First-principles data

AlBP2 (space group P-6m2); PBE+D3(BJ) (remark: doubtful); elastic constant C44: 7.87 GPa; Poisson's ratio (Hill average): 0.308
Ge3Si3N8 (space group C2); HSE06@PBE; theoretical band gap: 4.49 eV
NaS3Ta (space group Cc), at 2 GPa; optB88-vdW (remark: doubtful: it includes the strain energy of another functional's geometry); enthalpy relative to the R3m structure: -131.9 meV/atom
AsO7VZn2 (space group Cm); r2SCAN; theoretical band gap: 2.90 eV
O5SbTa (space group I4mm), at 20 GPa; HSE06; theoretical smallest direct gap: 2.965 eV
cubic SZn, (001) in-plane biaxial strain of +3%; PBE; volume: 20.7 Å³/atom; vs observed: unstrained SZn (F-43m): volume = 19.09 Å³/atom (diffraction)
La2NF2Br (space group P-6m2); PET-MAD-S 1.6 (machine-learned potential); elastic constant C44: 9.32 GPa
CoPd2Ni (space group P4/mmm), +3% biaxial strain in the (110) plane, other dimensions held; EAM (force field); energy relative to the unstrained cell: 27.24 meV/atom; mean in-plane stress, positive in tension: 10.47 GPa
BiTeBr (space group Pnma); LDA; mean electron effective mass: 0.25 m_e; vs observed: BiTeBr (P3m1): electron mass = 0.16 m_e (in the basal plane, Shubnikov-de Haas oscillations)
Li16N8Nb2O (space group R-3); HSE06@PBE; theoretical band gap: 4.60 eV
HgPb4Rh (space group I422); PET-OMAD-S (machine-learned potential) (remark: without LO-TO splitting); highest zone-center phonon frequency: 151 cm-1
14H-SiC (space group P3m1), -0.8% biaxial strain in the (0001) plane; GFN1-xTB (tight binding); theoretical band gap: 2.15 eV; vs observed: unstrained SiC (α (hexagonal), P63mc): band gap = 3.0 eV
AuF4V (space group Pmmn); PBE+U; volume: 18.3 Å³/atom
In2SbAs (space group P-4m2); PET-MAD-S 1.6 (machine-learned potential); bulk modulus: 49 GPa
ordered Ge0.5Si2Sn0.5C2 (space group R3m); LDA; density of states within about 0.2 eV of the Fermi level: 0.160 states/eV per atom
MgO2 (space group R-3m), shear strain of +1.8% between the [1-100] and [0001] directions; PBE; mean distance to the nearest neighbour: 1.690 Å; shortest distance from O to its first shell of neighbours: 1.487 Å; longest distance from O to its first shell of neighbours: 1.487 Å